Calculated properties

[GGA-PBE] Mn2AlB2 MAB phase (Cmmm): ΔHf = -0.48 eV/atom
[r²SCAN] Tl2AuCuO2 (C2/m): me* = 0.48 m_0
[PET-OMat-S (machine-learned potential)] LuNi2B2C (I4/mmm): cell volume per atom = 10.5 A^3/atom
[PBE+D3] Na4CTe6O (No. 189): cell volume per atom = 29.0 A^3/atom
[GGA-PBEsol] ruthenium dioxide (RuO2) (No. 136), under uniaxial strain of +0.5% in the [001] direction: lowest optical phonon frequency at Γ (imaginary shown as negative) = 182.2 cm-1
[GGA-PBE] In3AsSb2 (I4/mmm), -1.5% biaxial strain in the (001) plane: unit-cell edge length a = 4.194 Å, c-axis lattice parameter = 18.21 Å, density ρ = 6.875 g/cm3, average nearest-neighbor distance = 2.904 Å, d_min(In–first shell) = 2.835 Å, maximum first-shell bond length around indium = 3.183 Å
[revPBE] TiReS4 (P-6m2): calculated band gap = 0.00 eV
[PET-MAD-S 1.6 (machine-learned potential)] LiYAgP2 (No. 47), under uniaxial strain of +1% in the [010] direction: cell volume per atom = 17.6 A^3/atom
[r²SCAN] Mg2Sb2O7 (No. 12): density ρ = 4.482 g/cm3, average nearest-neighbor distance = 1.914 Å, unit-cell edge length a = 6.414 Å, cell length b = 9.119 Å, c-axis lattice parameter = 5.198 Å, lattice angle β of the conventional cell = 99.96 °
[PET-OMat-S (machine-learned potential)] InGaPAs (No. 160), biaxially strained by -1% in the (0001) plane (remark: without LO-TO splitting): maximum zone-center phonon frequency (no LO-TO splitting) = 306 cm-1
[PBE+U] SrEr2Fe2O7 (No. 139): ΔHf = -2.89 eV/atom
[r²SCAN] L10 AuCu (No. 123), biaxially strained by +1% in the (001) plane: cell volume per atom = 14.6 A^3/atom [measured: unstrained AuCu (P4/mmm): volume 14.39 Å³/atom (diffraction)]
[SCAN] CaZn2P2 (P-3m1), -2% biaxial strain in the (0001) plane: directionally averaged hole effective mass (harmonic mean) = 0.242 m_0, E(ε) − E(0) = 9.610 meV per atom, direction-averaged in-plane stress σip (positive for tension) = -4.109 GPa
[DFT-LDA] MoSSe (No. 164), under uniaxial strain of +3% in the [0001] direction: cell volume per atom = 18.6 A^3/atom
[GGA-PBEsol] CdHgSSe (R3m), +1.6% uniaxial strain along [0001]: E(ε) − E(0) = 1.346 meV per atom, uniaxial stress (tension positive) = 1.019 GPa
[PET-MAD-S 1.6 (machine-learned potential)] gallium selenide (GaSe), isolated sheet, uniaxial Δa/a0 = -0.5%, with a the shortest lattice vector: lowest optical phonon frequency at Γ (imaginary shown as negative) = 54.05 cm-1
[GGA-PBE] ordered W0.5Mo0.5 (No. 65): maximum first-shell bond length around molybdenum = 2.750 Å
[GGA-PBEsol] Sc2CuSiN4 (No. 187): electronic density of states near the Fermi level (within about 0.2 eV) = 0.472 states/eV per atom
[r²SCAN] CsAu3Se2 (No. 164), biaxially strained by -0.75% in the (10-10) plane (remark: without LO-TO splitting): maximum zone-center phonon frequency (no LO-TO splitting) = 239 cm-1
[PET-OMAD-S (machine-learned potential)] Sr4ZrTi3O12 (No. 47), P = 2 GPa: cell volume per atom = 12.2 A^3/atom
[GGA-PBE] CaZn2Sb2 (No. 164): cell volume per atom = 26.2 A^3/atom [measured: volume 25.50 Å³/atom (diffraction)]
[GGA-PBEsol] aluminum antimonide (AlSb) (No. 216), under uniaxial strain of -1.6% in the [110] direction: density ρ = 4.266 g/cm3, average nearest-neighbor distance = 2.654 Å, d_min(Al–first shell) = 2.654 Å, maximum first-shell bond length around aluminum = 2.665 Å, mean ε_trans = 0.413 % [measured: unstrained AlSb (cubic, F-43m): density 4.26 g/cm³ (298 K)]
[DFT-LDA] Mn2ZrTiO6 (R3), +1.5% biaxial strain in the (0001) plane, other dimensions held: magnetization M = 0.00 μ_B/atom
[GGA-PBE] Cr3AuZn2 (P-3m1): magnetization M = 1.74 μ_B/atom